{"compound": "trigonal MgYZnGe2", "space_group": "P3m1, No. 156", "method": "MACE-MPA-0 (machine-learned potential)", "polycrystalline shear modulus in the Voigt-Reuss-Hill approximation [GPa]": 35.43, "aggregate Young's modulus Y (VRH) [GPa]": 90.62, "C11 [GPa]": 117.1, "C12 [GPa]": 41.01, "C13 [GPa]": 42.93, "C33 [GPa]": 127.6}
{"compound": "trigonal TiNb2Ta2N5", "space_group": "P3m1, No. 156", "method": "GGA-PBEsol", "C33 [GPa]": 816.9, "C44 [GPa]": 199.4, "Poisson's ratio (Hill)": 0.229, "longitudinal sound velocity vl (polycrystalline) [km/s]": 7.687, "isotropic aggregate VS [km/s]": 4.560, "ΘD (elastic) [K]": 688.2}
{"compound": "rhombohedral SrPd3PtAg", "space_group": "R3m, No. 160", "method": "r²SCAN", "density of states within about 0.4 eV of the Fermi energy [states/eV per atom]": 0.568, "Γ-point frequency of the computational cell's topmost phonon branch [cm⁻¹]": 253.1, "enthalpy of mixing ΔH_mix from the F-43m end members SrPd4Ag and SrPt4Ag [meV/atom]": -2.237}
{"compound": "rhombohedral Ga2AlBSb4", "space_group": "R3m, No. 160", "method": "HSE", "calculated bandgap [eV]": 0.00}
{"compound": "NbMoSe3Te", "space_group": "P3m1", "method": "MS1", "density of states within about 0.2 eV of the Fermi energy [states/eV per atom]": 0.503}
{"compound": "rhombohedral AlRhF6", "space_group": "R-3, No. 148", "system": "uniaxially strained by +3% along [1-100]", "method": "GGA-PBEsol", "lowest q = 0 optical phonon frequency ν_opt (minus sign if imaginary) [cm⁻¹]": 144.7, "average ε∞": 2.933, "n_avg (long-wavelength limit, mean over directions)": 1.713}
{"compound": "cubic Ag3PSe4", "space_group": "P-43m, No. 215", "method": "DFT-LDA", "atomic volume [Å³/atom]": 24.2}
{"compound": "tetragonal Au3AsTe4", "space_group": "I-42m, No. 121", "system": "+2.25% biaxial strain parallel to (001), zero out-of-plane strain", "method": "DFT-LDA", "density of states within about 0.2 eV of the Fermi energy [states/eV per atom]": 0.536}
{"compound": "MnGeO3", "space_group": "Pmma", "method": "r²SCAN+rVV10", "remark": "not the ground state", "mass density [g/cm3]": 4.822, "mean distance to the closest neighbouring atom [Å]": 1.817, "lattice parameter b [Å]": 3.051, "mean distance d_avg of the 4 nearest atoms from the Mn site [Å]": 2.044, "experiment": "MnGeO3 (orthopyroxene, Pbca): density = 4.777 g/cm³ (calculated from lattice constants, X-ray diffraction)"}
{"compound": "SC16 GaAs", "space_group": "Pa-3", "method": "GGA-PBEsol", "lowest q = 0 optical phonon frequency ν_opt (minus sign if imaginary) [cm⁻¹]": 60.75, "mean phonon thermal conductivity κph at a temperature of 300 K [W/m·K]": 11.76, "average κL at room temperature (isotopically pure) [W/m·K]": 11.83, "experiment": "GaAs (zincblende, F-43m): thermal conductivity = 44 W/(m K) (298 K)"}
{"compound": "orthorhombic La2AuZn3", "space_group": "Pmm2, No. 25", "method": "rMS-RPBEl", "calculated bandgap [eV]": 0.00}
{"compound": "monoclinic Ti2NbC", "space_group": "C2/m, No. 12", "method": "r²SCAN", "formation energy [eV atom⁻¹]": -0.52}
{"compound": "AgCu2AsS4", "space_group": "I-42m", "method": "HLE17", "calculated minimum direct energy gap [eV]": 0.616}
{"compound": "trigonal Ge5Si", "space_group": "P-3m1, No. 164", "method": "DFT-LDA", "calculated bandgap [eV]": 0.00}
{"compound": "In3GaBi4", "space_group": "I-42m", "method": "r²SCAN", "mass density [g/cm3]": 7.044, "mean distance to the closest neighbouring atom [Å]": 2.824, "a [Å]": 6.656, "cell length c [Å]": 13.30, "mean distance d_avg of the 4 nearest atoms from the Bi site [Å]": 2.883}
{"compound": "tetragonal CaNiMnGe2", "space_group": "I-4m2, No. 119", "method": "GGA-PBEsol", "formation energy [eV atom⁻¹]": -0.46}
{"compound": "rhombohedral TiTa4", "space_group": "R-3m, No. 166", "system": "-1.2% isotropic strain within the (0001) plane", "method": "PET-OMAD-S (machine-learned potential)", "atomic volume [Å³/atom]": 17.3}
{"compound": "Fe4CoNiB4", "space_group": "C2/m", "method": "PET-OMat-S (machine-learned potential)", "formation energy [eV atom⁻¹]": -0.25}
{"compound": "3R-CuScO2", "method": "GGA-PBEsol", "remark": "without LO-TO splitting", "highest-frequency Γ mode without LO–TO splitting [cm⁻¹]": 600}
{"compound": "rhombohedral Na3Sc2AlSb3H3", "space_group": "R3, No. 146", "method": "HSE", "remark": "doubtful", "me* [m0]": 1.15}
{"compound": "tetragonal CuO", "space_group": "P4_2/mmc, No. 131", "method": "GGA-PBEsol", "C13 [GPa]": 146.1, "C33 [GPa]": 376.8, "C44 [GPa]": 9.16, "Poisson's ratio (Hill)": 0.434, "experiment": "CuO (C2/c): Poisson's ratio = 0.31 (polycrystal, measured elastic data extrapolated to full density)"}
{"compound": "tetragonal YGaSi2", "space_group": "P4/mmm, No. 123", "method": "MS-B86bl", "remark": "doubtful", "Fermi-surface average of vF [10⁵ m/s]": 7.662}
{"compound": "tetragonal LuInN2", "space_group": "I4_1/amd, No. 141", "method": "r²SCAN", "remark": "doubtful", "hole eff. mass (directional harmonic avg.) [m0]": 0.449}
{"compound": "trigonal Hf2N2Se", "space_group": "P-3m1, No. 164", "method": "GGA-PBEsol", "formation energy [eV atom⁻¹]": -1.80}
{"compound": "orthorhombic Ti4TaV3Mn2", "space_group": "Amm2, No. 38", "system": "uniaxially strained by +2% along [100]", "method": "r²SCAN", "maximum first-shell bond length around vanadium [Å]": 3.284, "avg. transverse strain εT [%]": -0.654}
{"compound": "MgZn2SbS4", "space_group": "I-42m", "method": "HSE", "atomic volume [Å³/atom]": 23.3}
{"compound": "Sc2SeTe", "space_group": "R-3m", "method": "PET-OMat-S (machine-learned potential)", "polycrystalline shear modulus in the Voigt-Reuss-Hill approximation [GPa]": 33.05, "aggregate Young's modulus Y (VRH) [GPa]": 85.66, "C11 [GPa]": 107.4, "C12 [GPa]": 45.93, "C13 [GPa]": 52.78, "C33 [GPa]": 112.5}
{"compound": "monoclinic AlInGaBAs4", "space_group": "Pm, No. 6", "system": "P = 3 GPa", "method": "HSE", "lowest q = 0 optical phonon frequency ν_opt (minus sign if imaginary) [cm⁻¹]": 58.73}
{"compound": "monoclinic SbNS2F6", "space_group": "C2/m, No. 12", "system": "P = 2 GPa", "method": "rVV10", "atomic volume [Å³/atom]": 15.1}
{"compound": "orthorhombic NiRhAl3", "space_group": "Cmcm, No. 63", "method": "TPSS", "density of states within about 0.4 eV of the Fermi energy [states/eV per atom]": 0.369}
{"compound": "tetragonal CaAg2Zn2", "space_group": "I4/mmm, No. 139", "method": "DFT-LDA", "formation energy [eV atom⁻¹]": -0.18}
{"compound": "tetragonal ordered CuIn0.5Ga0.5Se2", "space_group": "I-4, No. 82", "method": "HSE", "remark": "doubtful: it includes the strain energy of another functional's geometry", "formation energy [eV atom⁻¹]": -0.61}